DFT results

Co3Ni (Pm-3m), at 3 GPa
functional: HISS
net spin moment: 1.60 μB/atom

MnGe2I6 (C2/m, monoclinic), on the lattice of MgGe2I6
functional: mBJ
net spin moment: 0.56 μB/atom

NiCoLaAs2 (I-4m2, tetragonal), -3% uniaxial strain along [001]
functional: DFT-PBEsol
net spin moment: 0.10 μB/atom

L12 Pt3Co
functional: DFT-PBEsol
net spin moment: 0.70 μB/atom
experimental value: saturation moment per atom 0.61 μB

Fe2Cu2Te3S (C2, monoclinic)
functional: DFT-PBEsol
remark: not the ground state
net spin moment: 0.61 μB/atom

iron monophosphide (I41md, tetragonal)
functional: DFT-HSE06
net spin moment: 0.86 μB/atom

AlMoOCl4 (C2, monoclinic), on the lattice of MoTlOCl4
functional: r2SCAN+rVV10
net spin moment: 0.43 μB/atom

GaCoOsHf (F-43m, cubic), on the lattice of HfFeCoGa
functional: revTPSS
net spin moment: 0.00 μB/atom

AlCo2Ge (P4/mmm, tetragonal), on the lattice of Co2AlSi
functional: LAK
net spin moment: 0.33 μB/atom

NiIr2 (P-3m1, trigonal), +2% uniaxial strain along [11-20]
functional: DFT-PBEsol
net spin moment: 0.00 μB/atom

VO2At (Cmcm, orthorhombic)
functional: PBEsol+SOC
net spin moment: 0.24 μB/atom

PbOsF6 (R-3)
functional: BEEF-vdW
net spin moment: 0.25 μB/atom

Ir4EuSrGe4 (Cmmm, orthorhombic)
functional: DFT-HSE06
net spin moment: 0.70 μB/atom

MnFeAl2 (P4/mmm), +2% biaxial strain in the (100) plane, other dimensions held
functional: DFT-HSE06
net spin moment: 1.50 μB/atom
experimental value: unstrained MnFeAl2 (alloy, Pm-3m): saturation moment per atom 0.4725 μB (5 K, vibrating sample magnetometry)

Rh4Fe (I4/m)
functional: PBEsol+SOC
remark: not the ground state
net spin moment: 0.65 μB/atom

Ni2VSi2 (I4/mmm, tetragonal)
functional: HISS
net spin moment: 0.34 μB/atom